{"formula": "Ge3Si5", "sg": "Cm", "case": "+1.5% uniaxial strain along [100]", "xc": "DFT-LDA", "remark": "without LO-TO splitting", "highest-frequency Γ mode without LO–TO splitting [1/cm]": 487}
{"formula": "CdSnPBi", "sg": "R3m", "case": "on the lattice of CdSnPSb", "xc": "PET-OMat-S (machine-learned potential)", "remark": "without LO-TO splitting", "highest-frequency Γ mode without LO–TO splitting [1/cm]": 300}
{"formula": "ordered HgSe0.8Te0.2", "sg": "I-4m2", "xc": "DFT-LDA", "remark": "without LO-TO splitting", "highest-frequency Γ mode without LO–TO splitting [1/cm]": 174}
{"formula": "Ba2TiNbO6", "sg": "P4/mmm", "case": "external pressure of 7.5 GPa", "xc": "MACE-MPA-0 (machine-learned potential)", "remark": "without LO-TO splitting", "highest-frequency Γ mode without LO–TO splitting [1/cm]": 525}
{"formula": "NaBiV2O7", "sg": "C2", "xc": "PET-OMAD-S (machine-learned potential)", "remark": "without LO-TO splitting", "highest-frequency Γ mode without LO–TO splitting [1/cm]": 899}
{"formula": "AlB6As7", "sg": "Fmm2", "xc": "GFN1-xTB (tight binding)", "remark": "without LO-TO splitting", "highest-frequency Γ mode without LO–TO splitting [1/cm]": 848}
{"formula": "SnO2", "sg": "R32", "xc": "DFT (PBE)", "remark": "without LO-TO splitting", "highest-frequency Γ mode without LO–TO splitting [1/cm]": 811, "experiment": "SnO2 (P42/mnm): highest zone-centre phonon = 781 cm⁻¹ (Raman)"}
{"formula": "ordered Sn0.5Si0.5S2", "sg": "P-4m2", "xc": "PBE+D3(BJ)", "remark": "without LO-TO splitting", "highest-frequency Γ mode without LO–TO splitting [1/cm]": 578}
{"formula": "InGa3As4", "sg": "Amm2", "case": "+4.5% biaxial strain in the (001) plane", "xc": "SevenNet-0 (machine-learned potential)", "remark": "without LO-TO splitting", "highest-frequency Γ mode without LO–TO splitting [1/cm]": 210}
{"formula": "Sr3Mn2O5Br2", "sg": "I4/mmm", "xc": "MACE-MPA-0 (machine-learned potential)", "remark": "doubtful: it relaxed to a cell whose proportions differ from the given one's by over 8%; without LO-TO splitting", "highest-frequency Γ mode without LO–TO splitting [1/cm]": 452}
{"formula": "alpha-CoSO4", "case": "external pressure of 1.5 GPa", "xc": "r2SCAN meta-GGA", "remark": "without LO-TO splitting", "highest-frequency Γ mode without LO–TO splitting [1/cm]": 1224}
{"formula": "IrNi3Si4", "sg": "Cc", "xc": "GFN1-xTB (tight binding)", "remark": "without LO-TO splitting", "highest-frequency Γ mode without LO–TO splitting [1/cm]": 362}